First-principles data

BaCu2S2 in I4/mmm by vdW-DF-cx (remark: without LO-TO splitting) -> ω_max(Γ) 297 cm⁻¹
Pd5Cu2Sb in I4/mmm by GGA-PBEsol -> ΔEf -0.28 eV atom⁻¹
vanadium gallium fluoride VGaF3 in Pm-3m, -1% biaxial strain in the (001) plane by r2SCAN meta-GGA -> average volume per atom 13.7 A^3/atom
Hf2TeSe6 in P-31m by DFT-LDA (remark: doubtful: it includes the strain energy of another functional's geometry) -> ΔEf -0.86 eV atom⁻¹
HfZrMoTiO8 in P222 by sX-LDA -> largest local spin magnetic moment μ_spin 1.777 μ_B
YZr2Au3 intermetallic in P4/mmm by PET-OMAD-S (machine-learned potential) -> ΔEf -0.61 eV atom⁻¹
Ag7Cu intermetallic in P4/mmm by r2SCAN meta-GGA -> calculated E_gap 0.00 eV
Mo3PtS7Te in Pm, +2.4% uniaxial strain along [100], other dimensions held by OFR2 (remark: doubtful: the average over energy may be far from the value at the Fermi level itself, and can even change the other way) -> DOS within ~0.4 eV of EF 0.159 states/eV per atom
Co8Ag intermetallic in I4/mmm by MACE-MPA-0 (machine-learned potential) -> lowest Γ-point phonon frequency excluding acoustic modes (imaginary reported as negative) 111.1 cm⁻¹
bcc Co by HSE06 hybrid DFT (remark: doubtful: it includes the strain energy of another functional's geometry) -> structural energy difference relative to the Pm-3n form -195.5 meV/atom
Pb4MnSe2Te3 in I4mm by TPSSh (remark: not the ground state) -> magnetic moment per atom 0.50 μB/atom
Co2PtIr2Al3 intermetallic in Pmm2 by GGA-PBEsol -> average volume per atom 13.0 A^3/atom
PtCo3Ga4 intermetallic in R3, spins alternating (0001) planes by SOGGA (remark: doubtful: it includes the strain energy of another functional's geometry) -> E − E(FM start) 24.31 meV per Co atom
Li2AuBi intermetallic in Cmcm by PET-OMat-S (machine-learned potential) -> average volume per atom 21.6 A^3/atom [measured: Li2AuBi (F-43m): volume = 18.38 Å³/atom (diffraction)]
ordered PbSe0.5Te0.5, 2D sheet, on the lattice of Sn2SeTe by HSE06 hybrid DFT (remark: doubtful) -> valence band maximum below the vacuum level 4.40 eV
niobium tungsten selenide Nb4WSe10 in R3m, -3% biaxial strain in the (0001) plane by GFN1-xTB (tight binding) -> DOS within ~0.4 eV of EF 0.942 states/eV per atom
gadolinium copper oxide GdCuO2 in R-3m by SevenNet-l3i5 (machine-learned potential) -> average volume per atom 16.4 A^3/atom
CdSbO2F in P2_1/m, -1% uniaxial strain along [010] by HSE06+D3 -> cell parameter a 5.422 Å, lattice constant b 3.891 Å, unit-cell edge length c 7.502 Å, volumetric mass density 6.044 g/cm^3, mean NN distance 2.062 Å, shortest O–neighbor distance in the first coordination shell 1.961 Å
Zn3NbAu4 intermetallic in P4/mmm by PET-MAD-S 1.6 (machine-learned potential) -> average volume per atom 16.1 A^3/atom
hafnium palladium silicide Hf3Pd4Si4 in Immm by GGA-PBEsol -> ΔEf -0.91 eV atom⁻¹
YV2Co2 intermetallic in I4/mmm by GGA-PBEsol -> volumetric mass density 6.797 g/cm^3, mean NN distance 2.461 Å, cell parameter a 3.991 Å, unit-cell edge length c 9.470 Å, avg. NN distance at the V site (4 neighbors) 2.309 Å
rutile SnO2, +0.75% shear strain between [110] and [001] by DD-r²SCANH -> calculated E_gap 3.86 eV [measured: unstrained SnO2 (P42/mnm): band gap = 3.6 eV (bulk)]
Ir8AgAu intermetallic in P2/m by GGA-PBEsol -> DOS within ~0.2 eV of EF 0.901 states/eV per atom, isotropic shear modulus μ (Hill approximation) 144.3 GPa, E_VRH 375.4 GPa, VRH Poisson's ratio 0.300, polycrystalline longitudinal elastic wave velocity vl 4.901 km/s, polycrystalline shear wave velocity 2.618 km/s
MgSmPd4In2 intermetallic in R-3m by MACE-MPA-0 (machine-learned potential) -> ΔEf -0.70 eV atom⁻¹